Calculated properties

When cubic RuCu2 in #225 is calculated with DFT (PBE) (remark: without LO-TO splitting), the top zone-centre optical mode is 214 cm^-1.

When orthorhombic CrW2CN2 in #44 is calculated with MACE-MPA-0 (machine-learned potential) (remark: not the ground state; without LO-TO splitting), the top zone-centre optical mode is 602 cm^-1.

We ran SevenNet-l3i5 (machine-learned potential) on tetragonal SnTiSi2O8 in #119 (remark: without LO-TO splitting) and found that its top zone-centre optical mode is 1006 cm^-1.

When tetragonal ZrSi5N8 in #82 is calculated with DFT (PBE) (remark: without LO-TO splitting), the top zone-centre optical mode is 940 cm^-1.

When fluorite-type BaF2 is calculated with DFT (PBE) (remark: without LO-TO splitting), the top zone-centre optical mode is 236 cm^-1. In experiments on it, the highest zone-centre phonon is 240.9 cm⁻¹ (fluorite, single crystal, 300 K, Raman spectroscopy).

When hexagonal InS in #194 (on the lattice of InSe) is calculated with SevenNet-0+D3(BJ) (machine-learned potential) (remark: without LO-TO splitting), the top zone-centre optical mode is 278 cm^-1. When unstrained InS (Pnnm) is measured, the highest zone-centre phonon is 317.6 cm⁻¹ (single crystal, 300 K, Raman scattering).

We ran PET-OMat-S (machine-learned potential) on trigonal CoCuAl3 in #156 (remark: without LO-TO splitting) and found that its top zone-centre optical mode is 369 cm^-1.

When LiBiSe2 in P4mm is calculated with PET-MAD-S 1.6 (machine-learned potential) (remark: without LO-TO splitting), the top zone-centre optical mode is 211 cm^-1.

When half-Heusler ZrNiGe is calculated with MACE-MPA-0 (machine-learned potential) (remark: without LO-TO splitting), the top zone-centre optical mode is 232 cm^-1.

We ran DFT (PBEsol) on rhombohedral CuGaSTe in #160 (-1% uniaxial strain along [0001]) (remark: without LO-TO splitting) and found that its top zone-centre optical mode is 384 cm^-1.

When trigonal K2Cd2PSb in #156 is calculated with DFT (PBE) (remark: without LO-TO splitting), the top zone-centre optical mode is 181 cm^-1.

When tetragonal SnSi3 in #115 is calculated with GFN1-xTB (tight binding) (remark: without LO-TO splitting), the top zone-centre optical mode is 455 cm^-1.